First-principles data

## Ba2WAlO6 in #225, substitutional Ga impurity at the Al site, 1 in 4
DFT-r2SCAN results
lattice parameter along the a axis: 7.951 Å
⟨d⟩ from the doped site to its 6 NNs: 2.010 Å
relative change in mean atomic volume: 0.892 %

## Pb6SSe2Te3 in P1
DFT-PBEsol results
lattice parameter along the a axis: 4.415 Å
b lattice parameter: 7.639 Å
lattice constant c: 11.68 Å

## ZrReS4, substitutional Bi impurity at the Re site in a sheet, 1 in 6
DFT-r2SCAN results
lattice parameter along the a axis: 6.985 Å
b lattice parameter: 12.14 Å
thickness between the outermost atoms: 3.415 Å
⟨d⟩ from the doped site to its 7 NNs: 2.848 Å
relative change in area per atom: 4.668 %

## Mg2HgZnS4 in I-42m
DFT-HSE06 results
lattice parameter along the a axis: 5.693 Å
lattice constant c: 11.20 Å
density: 4.052 g/cm³
average nearest-neighbor distance ⟨dNN⟩: 2.405 Å
min. internuclear distance: 2.357 Å

## indium(III) arsenate in #63, substitutional Pb impurity at the In site, 1 in 8
DFT-r2SCAN results
lattice parameter along the a axis: 5.611 Å
b lattice parameter: 8.237 Å
lattice constant c: 6.935 Å
⟨d⟩ from the doped site to its 6 NNs: 2.333 Å
relative change in mean atomic volume: 1.954 %

## zinc tin antimonide in #122, substitutional Mg impurity at the Zn site, 1 in 10
DFT-r2SCAN results
lattice parameter along the a axis: 6.329 Å
lattice constant c: 12.72 Å
⟨d⟩ from the doped site to its 4 NNs: 2.785 Å
relative change in mean atomic volume: 0.994 %

## Ga2Si2O7 in #12
DFT-r2SCAN results
lattice parameter along the a axis: 6.279 Å
b lattice parameter: 8.074 Å
lattice constant c: 4.669 Å

## La2Au3GaAl4 in #115
DFT-r2SCAN results
lattice parameter along the a axis: 4.421 Å
lattice constant c: 10.56 Å

## In2Ga4Te5Se, substitutional I impurity at the Te site (site 3 of 5) in a sheet, 1 in 15
DFT-r2SCAN results
lattice parameter along the a axis: 4.190 Å
b lattice parameter: 24.21 Å
thickness between the outermost atoms: 5.418 Å
⟨d⟩ from the doped site to its 3 NNs: 3.042 Å
relative change in area per atom: 1.596 %

## trinickel silicide in #221, substitutional Be impurity at the Si site, 1 in 8
DFT-r2SCAN results
lattice parameter along the a axis: 3.456 Å
⟨d⟩ from the doped site to its 12 NNs: 2.433 Å
relative change in mean atomic volume: -0.714 %

## TiSi4C5 in #44
DFT-r2SCAN results
lattice parameter along the a axis: 3.116 Å
b lattice parameter: 15.78 Å
lattice constant c: 4.424 Å

## fluorite-type PtSn2, substitutional Mo impurity at the Sn site, 1 in 16
DFT-r2SCAN results
lattice parameter along the a axis: 6.455 Å
⟨d⟩ from the doped site to its 4 NNs: 2.727 Å
relative change in mean atomic volume: -1.398 %

## alpha′-gallium sesquisulfide in #9
DFT-r2SCAN results
lattice parameter along the a axis: 11.23 Å
b lattice parameter: 6.449 Å
lattice constant c: 7.055 Å
conventional unit cell angle β: 121.1 deg
experiment: a = 11.127, b = 6.412, c = 7.038 Å (monoclinic alpha'-Ga2S3, 300 K, powder XRD, on the paper's own axes)

## Ti3Pt2NiSi3 in #156, substitutional Au impurity at the Pt site (site 1 of 2), 1 in 8
DFT-r2SCAN results
lattice parameter along the a axis: 4.083 Å
lattice constant c: 10.02 Å
⟨d⟩ from the doped site to its 8 NNs: 2.571 Å
relative change in mean atomic volume: 0.459 %

## InGaAl4Sb6 in #8
DFT-HSE06 results
lattice parameter along the a axis: 22.86 Å
b lattice parameter: 4.404 Å
lattice constant c: 7.630 Å
density: 4.691 g/cm³
average nearest-neighbor distance ⟨dNN⟩: 2.675 Å
conventional unit cell angle β: 109.5 deg

## post-perovskite magnesium metagermanate
DFT-HSE06 results
lattice parameter along the a axis: 2.805 Å
b lattice parameter: 9.337 Å
lattice constant c: 6.923 Å
density: 5.309 g/cm³
average nearest-neighbor distance ⟨dNN⟩: 1.924 Å
min. internuclear distance: 1.896 Å
experiment: MgGeO3 (ilmenite, R-3): density 4.97 g/cm³

## La5IrGa2 in #55
DFT-r2SCAN results
lattice parameter along the a axis: 8.124 Å
b lattice parameter: 12.28 Å
lattice constant c: 4.782 Å

## MnIr4Ga3 in #139
DFT-r2SCAN results
lattice parameter along the a axis: 4.277 Å
lattice constant c: 12.11 Å

## delafossite YCuO2 in #166, substitutional Cd impurity at the Cu site, 1 in 7
DFT-r2SCAN results
lattice parameter along the a axis: 3.513 Å
lattice constant c: 17.38 Å
⟨d⟩ from the doped site to its 2 NNs: 2.196 Å
relative change in mean atomic volume: 1.130 %

## Cd3SeTe2 in #8, substitutional Bi impurity at the Te site (site 3 of 4), 1 in 12
DFT-r2SCAN results
lattice parameter along the a axis: 15.13 Å
b lattice parameter: 4.473 Å
lattice constant c: 12.97 Å
⟨d⟩ from the doped site to its 4 NNs: 2.844 Å
relative change in mean atomic volume: 0.311 %

## Ba2CdWO6 in #87
DFT-HSE06 results
lattice parameter along the a axis: 5.892 Å
lattice constant c: 8.424 Å

## BaHg2 in #74, substitutional Ga impurity at the Hg site, 1 in 16
DFT-r2SCAN results
lattice parameter along the a axis: 5.158 Å
b lattice parameter: 8.187 Å
lattice constant c: 8.872 Å
⟨d⟩ from the doped site to its 10 NNs: 3.362 Å
relative change in mean atomic volume: -0.856 %

## ordered Ba2AuAs0.5P0.5 in #10
DFT-r2SCAN results
lattice parameter along the a axis: 8.105 Å
b lattice parameter: 4.761 Å
lattice constant c: 8.247 Å

## Nb4NiP in #124
DFT-r2SCAN results
lattice parameter along the a axis: 6.147 Å
lattice constant c: 4.955 Å

## ZrTaS2Te2 in P3m1, Nb substituting for Ta, 1 in 4
r2SCAN+D3(BJ) results
lattice parameter along the a axis: 3.665 Å
lattice constant c: 12.76 Å
⟨d⟩ from the doped site to its 3 NNs: 2.534 Å
relative change in mean atomic volume: 0.056 %

## Ba2Sr3Al5Sn in P-6m2
DFT-r2SCAN results
lattice parameter along the a axis: 5.925 Å
lattice constant c: 10.95 Å

## ordered Cd0.5Zn0.5S in #6
DFT-PBEsol results
lattice parameter along the a axis: 6.862 Å
b lattice parameter: 3.939 Å
lattice constant c: 13.17 Å

## SrTiVO5 in #15
DFT-r2SCAN results
lattice parameter along the a axis: 6.719 Å
b lattice parameter: 9.226 Å
lattice constant c: 7.217 Å

## Co7Pt6 in R-3m
DFT-r2SCAN results
lattice parameter along the a axis: 4.754 Å
lattice constant c: 26.03 Å
density: 15.48 g/cm³
average nearest-neighbor distance ⟨dNN⟩: 2.498 Å
min. internuclear distance: 2.366 Å

## Hf3Au2Al in #227, substitutional Cd impurity at the Au site, 1 in 8
DFT-r2SCAN results
lattice parameter along the a axis: 12.27 Å
⟨d⟩ from the doped site to its 12 NNs: 2.916 Å
relative change in mean atomic volume: 0.769 %

## TaWCo4 in #164
DFT-PBEsol results
lattice parameter along the a axis: 4.652 Å
lattice constant c: 7.607 Å
density: 13.99 g/cm³
average nearest-neighbor distance ⟨dNN⟩: 2.437 Å
min. internuclear distance: 2.308 Å

## BaSiSe3 in #12, substitutional As impurity at the Se site (3-fold site), 4.17% As
DFT-r2SCAN results
lattice parameter along the a axis: 11.56 Å
b lattice parameter: 9.437 Å
lattice constant c: 5.372 Å
⟨d⟩ from the doped site to its 2 NNs: 2.366 Å
relative change in mean atomic volume: 0.177 %